Calculated properties

Task: estimate the vdW-DF-cx result for SnPO$_3$F (tin(II) monofluorophosphate) [P2$_1$/c].
Answer: E$_{form}$ -2.06 eV/atom

Q: What does r2SCAN+D4 give for In replacing Zn (In$_\text{Zn}$) in cadmium zinc telluride CdZnTe$_2$ [R3m] (1 in every 7 substituted) (remark: doubtful)?
A: The total magnetization of the cell is 0.500 μB and the largest on-site spin moment is 0.118 μB.

Task: estimate the AM05 result for a neutral C vacancy defect (Vac$_\text{C}$) (next to 1 Cr, 3 Hf and 2 Ti) in hafnium titanium chromium carbide Hf$_4$TiCrC$_4$ [C2/m] (30-atom host supercell).
Answer: density of states within about 0.4 eV of the Fermi energy 0.663 states/eV per atom

Task: estimate the r2SCAN+SOC result for the (110) surface of SrMgLaIn [P4mm] (8.4 Å film) (remark: doubtful: it includes the strain energy of another functional's geometry).
Answer: specific surface energy 0.65 J m-2

Q: What does DFT-PBEsol give for Mn2VS4 [C2/m]?
A: The minimum optical phonon frequency ω$_{min}$ at the Γ point (imaginary modes negative) is 133.9 cm^-1.

Task: estimate the DFT-HSE06 result for YHOS [P2$_1$/m].
Answer: computed largest spacing between adjacent energy levels near the Fermi level 3.691 eV and computed occupied-unoccupied gap 3.691 eV

Q: What does DFT-PBEsol give for N replacing C (N$_\text{C}$) in TaC (tantalum carbide) [I4/mmm] (1-in-16 doping, with -1.6% equibiaxial strain parallel to (001)) (remark: doubtful)?
A: The substitution energy is -1.18 eV.

Q: What does PET-OMat-S (machine-learned potential) give for the indium aluminum phosphide InAl$_3$P$_4$ [Pmm2]?
A: The compression modulus is 76 GPa.

Q: What does DFT-PBEsol give for the Mg-Pt-Ni compound Mg$_8$Pt$_2$Ni [C2/m]?
A: The computed E$_{gap}$ is 0.00 eV.

Task: estimate the SevenNet-l3i5+D3(BJ) (machine-learned potential) result for a sheet of Sn$_3$S$_5$Se [P31m] (number of layers: 1).
Answer: E$_{form}$ -0.43 eV/atom

Q: What does DFT-HSE06 give for a sheet of copper molybdenum selenide Cu$_2$MoSe$_4$ [I$\bar{4}$2m] (number of layers: 1)?
A: The ionisation energy is 5.83 eV.

Task: estimate the DFT-r2SCAN result for the (11-20) surface of LaZrNi2Ge2 [P-3m1] (6.3 Å film).
Answer: mean NN distance 2.549 Å, film thickness (nucleus to nucleus) 4.388 Å and smallest interatomic separation 2.405 Å

Task: estimate the MACE-MPA-0 (machine-learned potential) result for TlIn3ZrTe4 [P-1].
Answer: E$_{form}$ -0.45 eV/atom

Q: What does DD-PBE0 give for Cu replacing Nb (Cu$_\text{Nb}$) in fergusonite gadolinium niobate (Cu doping level: 25%)?
A: The computed largest spacing between adjacent energy levels near the Fermi level is 2.494 eV, the computed occupied-unoccupied gap is 1.781 eV, the total magnetization of the cell is 26 μB and the largest on-site spin moment is 6.926 μB.
Measurements on undoped GdNbO4 (monoclinic fergusonite, C2/c) find a band gap of 4.93 eV (powder, UV-vis diffuse reflectance).

Task: estimate the MACE-MPA-0+D3(BJ) (machine-learned potential) result for GaSBr [Pmn2$_1$].
Answer: atomic volume 26.5 Å³ per atom

Q: What does TM give for Mo replacing Au (Mo$_\text{Au}$) in B11 TiAu (1 in every 16 substituted) (remark: doubtful: it includes the strain energy of another functional's geometry)?
A: The substitution energy is 2.05 eV.